DFT results

formula  symmetry  method  calculated band gap [eV]  experimental value
half-Heusler IrTiSb  -  r²SCAN  1.07  optical gap 2.4 eV (diffuse reflectance)
Zn₂As₂O₇  C2/c, No. 15  GW (G0W0@r²SCAN)  5.16  -
SnAl₂Te  I4̄2d, No. 122  r²SCAN+rVV10  1.34  -
chalcopyrite MgGeP₂  -  HSE06  2.11  MgGeP2 (sphalerite, F-43m): band gap 2.0 eV